Zr5Se4(110) (space group I4/m, no. 87), d_slab = 21.9 Å by DFT (PBEsol) → work function Φ 3.51 eV
wolframite-type GaTaO4, substitutional nickel impurity at the gallium site, 12.5% Ni-doped by hybrid DFT (HSE06) (remark: doubtful: the cell isn't fully relaxed) → theoretical maximum bandgap in the neighbourhood of the Fermi energy 1.667 eV, theoretical ε(lowest unoccupied) − ε(highest occupied) 1.667 eV, total magnetic moment per cell 1 μB, highest spin moment of any atom 0.931 μB [experiment: undoped GaTaO4 (P2/c): band gap 4.61 eV (powder, diffuse reflectance)]
LaFeAl11 (space group P-1, no. 2), neutral lanthanum antisite on the aluminum site (next to 8 Al and 1 Fe), 26-atom simulation cell by DFT (r2SCAN) → N(E) within ~0.4 eV of EF 0.461 states/eV per atom
La6SnBi (space group P4/mmm, no. 123), neutral tin antisite on the bismuth site, 32-atom simulation cell by hybrid DFT (HSE06) → N(E) within ~0.4 eV of EF 1.031 states/eV per atom
MgAlFe2Ni4C2 (space group I4/mmm, no. 139) by SevenNet-l3i5 (machine-learned potential) → G_Hill 64.46 GPa, E_Hill 172.7 GPa, highest Γ-point phonon frequency of the simulation cell 671.0 cm-1, mixing enthalpy with respect to P4/mmm MgFeNi2C and P4/mmm AlFeNi2C -0.486 meV per atom, polycrystalline Poisson's ratio ν (Hill average) 0.340, polycrystalline longitudinal sound velocity 6.463 km/s
CaV3O8 (space group C2/m), (110) surface, 14.0 Å film by vdW-DF2 → net magnetic moment μ 0.08 μ_B/atom
TlNi3O6 (space group C2/m, no. 12) by DFT (PBEsol) → frequency of the lowest Γ-point optical mode (negative values denote imaginary frequencies) 35.80 cm-1
InAlN2 (space group Pmn21), neutral N vacancy (site 2 of 4), 32-atom cell, from the pure elements by hybrid DFT (HSE06) (remark: doubtful: it includes the strain energy of another functional's geometry) → E_form 2.44 eV
Sc3AsS2 (space group P-3m1), (10-10) surface, 9.6 Å film by v2-sregTM → N(E) within ~0.2 eV of EF 0.540 states/eV per atom
HfZrTi2S8 (space group P-1, no. 2) by HSE06+D3 → atomic volume 21.1 A^3/atom
Mg4Pt2PdAu(10-10) (space group R-3m, no. 166), d_slab = 3.9 Å by hybrid DFT (HSE06) (remark: doubtful: it includes the strain energy of another functional's geometry) → surface energy γ 1.27 J/m^2
WMo3P6As2 (space group Cm, no. 8), substitutional selenium impurity at the phosphorus site (site 2 of 6), 1/18 substitution by BEEF-vdW (remark: doubtful: it includes the strain energy of another functional's geometry) → ΔE_sub 1.27 eV
Y2RuCo (space group P4/mmm), Rh substituting for Co, 1 in 8 by DFT (PBEsol) (remark: doubtful: two programs disagree under PBEsol) → highest spin moment of any atom 0.347 μB
La2NiAgZn (space group P2_1/m, no. 11) by DFT (r2SCAN) → min. internuclear distance 2.480 Å
Hf3Ti4CN6 (space group R3m, no. 160), substitutional tin impurity at the titanium site (site 3 of 4), 8.33% Sn-doped by DFT (LDA) → N(E) within ~0.4 eV of EF 0.354 states/eV per atom
LaCd3 (space group P6_3/mmc, no. 194) by MACE-MPA-0 (machine-learned potential) → atomic volume 27.1 A^3/atom